DFT results

| Crystal | Space group | Theory | Calculated electronic band gap [eV] | experiment |
|---|---|---|---|---|
| VCr2Sn | Ama2 | PBE | 0.0 | - |
| lead monotelluride | Fm-3m | GW (G0W0 from PBE) | 0.9 | band gap 0.19 eV (rock salt, 4 K, earlier experiment) |